AlOCl (Pmmn, no. 59) by PBE0 -> computed E_gap 8.04 eV
CuCd(SeO3)2 (P21/c) by r²SCAN0 -> computed E_gap 5.39 eV
Ir2S3 (Pbcn, no. 60) by HSEsol -> computed min. direct gap 1.83 eV
spinel MnCr2S4 (Fd-3m, no. 227) by vdW-DF2 -> total magnetic moment per atom 0.14 μB/atom [lab value: net moment = 0.176 μB/atom (roughly, in a non-collinear structure of the Yafet–Kittel type, at 1.8 K, by SQUID magnetometry, on a single crystal)]
zinc-blende InSb (F-43m, no. 216) by SCAN -> effective isotropic shear modulus μ 22.3 GPa, Young's modulus (isotropic average) 57.0 GPa, Poisson's ratio (polycrystalline average) 0.281, C11 62.7 GPa, C12 33.7 GPa, C13 33.7 GPa [lab value: shear modulus = 22.1 GPa (isotropic average of measured elastic constants), Young's modulus = 61.9 GPa (zincblende, isotropic polycrystal average), Poisson's ratio = 0.27 (sphalerite), C11 = 67.2 GPa (single crystal, 298 K, adiabatic), C12 = 36.7 GPa (zincblende, 298 K)]
TmPO4 (I41/amd, no. 141) by DFT-r2SCAN -> a-axis lattice constant 6.802 Å [lab value: a = 6.848, c = 5.994 Å (zircon)]
BaMn2As2 (I4/mmm, no. 139) by LAK (remark: in its own antiferromagnetic order) -> total magnetic moment per atom 0.00 μB/atom
W5B21 (P63/m) by rVV10 (remark: in the model cell's axes, which needn't be the real crystal's) -> C11 604 GPa, C12 105 GPa, C13 142 GPa, C33 521 GPa, C44 255 GPa, C66 250 GPa
hexagonal YMnO3 (P63cm, no. 185), after r2SCAN+U structural relaxation by mBJ -> computed min. direct gap 2.03 eV [lab value: optical gap = 1.28 eV (hexagonal, single crystal, 298 K, absorption edge)]
tetragonal AgInSe2 by DFT-r2SCAN -> E_form -0.54 eV per atom [lab value: formation enthalpy = -241.8 kJ/mol]
GdFeO3 perovskite by revPBE+D3 -> E_form -2.38 eV per atom [lab value: formation enthalpy = -1370 kJ/mol (compiled experimental thermochemistry)]
bixbyite Sc2O3 by r²SCAN0 -> computed min. direct gap 6.88 eV [lab value: band gap = 6.0 eV (cubic)]